Simulation summary

hexagonal GeO2 (0001), 7.6 Å film by HSEsol => theoretical Eg 4.58 eV; vs expt.: bulk GeO2 (hexagonal, quartz type, P3121): band gap 6.6 eV
In6Te4SeS (Cm, #8) by SevenNet-l3i5+D3(BJ) (machine-learned potential) => average volume per atom 29.1 A^3/atom
CaI2 (001) (Pnnm, #58), 9.1 Å film by SevenNet-0 (machine-learned potential) => surface energy σ 0.20 J/m2
InGaSe2 (I4/mcm, #140) by r2SCAN => average volume per atom 26.1 A^3/atom
Ti2AlSi2Ge (C2, #5) by r2SCAN => theoretical density 4.627 g cm⁻³, mean distance to the closest neighbouring atom 2.580 Å, mean separation ⟨d⟩ between germanium and its 10 closest neighbors 2.736 Å, mean separation ⟨d⟩ between aluminum and its 10 closest neighbors 2.733 Å
MgIr2O4 (Fd-3m) by PBEsol => theoretical widest band gap in the vicinity of the Fermi level 1.025 eV, theoretical highest occupied to lowest unoccupied eigenvalue gap 1.025 eV
Ba2TiSnO6 (P4mm, #99) by PBE => theoretical Eg 2.15 eV
MgSiAs2O8 (Amm2, #38), neutral missing O atom (v_O) (site 3 of 4), 24-atom cell by r²SCAN+D3(BJ) => theoretical widest band gap in the vicinity of the Fermi level 2.913 eV, theoretical highest occupied to lowest unoccupied eigenvalue gap 2.913 eV
CoAgCu2Al6 (P3m1, #156), Pt on the Cu site (Pt_Cu) (next to 3 Ag and 8 Al), 1 in 6 by PBEsol => a-axis lattice constant 4.148 Å, c lattice constant 10.07 Å, average nearest-neighbor distance at the 11-coordinate dopant site 2.669 Å, relative change in mean atomic volume 0.974 %
ZrSSe (P3m1) by PW91 => theoretical widest band gap in the vicinity of the Fermi level 0.486 eV, theoretical highest occupied to lowest unoccupied eigenvalue gap 0.486 eV; vs expt.: ZrSSe (P-3m1): band gap 1.46 eV (single crystal, n-type, approximate)
MoP (P63/mmc, #194) by PBEsol => average volume per atom 14.2 A^3/atom; vs expt.: MoP (P-6m2): volume 14.35 Å³/atom (diffraction)
wurtzite MgTe (10-10) (P63mc, #186), 11.9 Å film by LDA => surface energy σ 0.39 J/m2
ferroelectric LiTaO3 (R3c), Ti substituting for Ta, 1 in 8 by LDA (remark: doubtful: it includes the strain energy of another functional's geometry) => substitution energy E_sub 2.48 eV
Sn2SeS3 (P-3m1, #164), neutral missing S atom (v_S), 36-atom cell by HSE06@PBE => theoretical widest band gap in the vicinity of the Fermi level 1.110 eV, theoretical highest occupied to lowest unoccupied eigenvalue gap 1.110 eV
Hf3ZrSe3STe4 (Cm, #8) by PBE+D3(BJ) => mean separation ⟨d⟩ between selenium and its 3 closest neighbors 2.671 Å, mean separation ⟨d⟩ between sulfur and its 3 closest neighbors 2.539 Å
Mg2GeSiO6 (R3, #146), neutral missing O atom (v_O) (site 2 of 2), 40-atom cell, from the pure elements by PBE+D3(BJ) (remark: doubtful: it includes the strain energy of another functional's geometry) => defect formation enthalpy ΔHf 5.94 eV
Hg2As3I (C2/c, #15) by HSE06 => theoretical min. direct gap 1.334 eV
TiO (10-10) (P-62m, #189), 15.6 Å film by PBE => workfunction 3.09 eV; vs expt.: TiO (phase not stated): work function 4.7 eV (photoemission spectroscopy)
MgZnTe2 (P3m1, #156), neutral missing Zn atom (v_Zn) (site 2 of 2), 32-atom cell, from the pure elements by PBE => defect formation enthalpy ΔHf 2.51 eV
In5GaSe6 (Cm, #8), 2D form, 2 layers by HSE06@PBE (remark: doubtful) => E_vac − E_CBM 4.32 eV
Sr5CaSnGeO2 (Amm2, #38) by HSEsol (remark: doubtful: it includes the strain energy of another functional's geometry) => mixing energy relative to Sr6SnGeO2 and Ca6SnGeO2 in the P4/mmm structure 5.838 meV per atom
Mo2SiGe3 (Pmc21, #26) by PBEsol => a-axis lattice constant 3.415 Å, lattice constant b 8.486 Å, c lattice constant 6.247 Å
GaP (I-4m2, #119), Zn on the Ga site (Zn_Ga), under +1.5% of biaxial strain in the (001) plane, 25% Zn by r²SCAN+D3(BJ) => theoretical widest band gap in the vicinity of the Fermi level 1.617 eV, theoretical highest occupied to lowest unoccupied eigenvalue gap 0.000 eV; vs expt.: undoped GaP (zincblende, F-43m): band gap 2.25 eV (300 K)
Ta5Si3 (Fmmm) by PBEsol => a-axis lattice constant 9.198 Å, lattice constant b 9.200 Å, c lattice constant 11.82 Å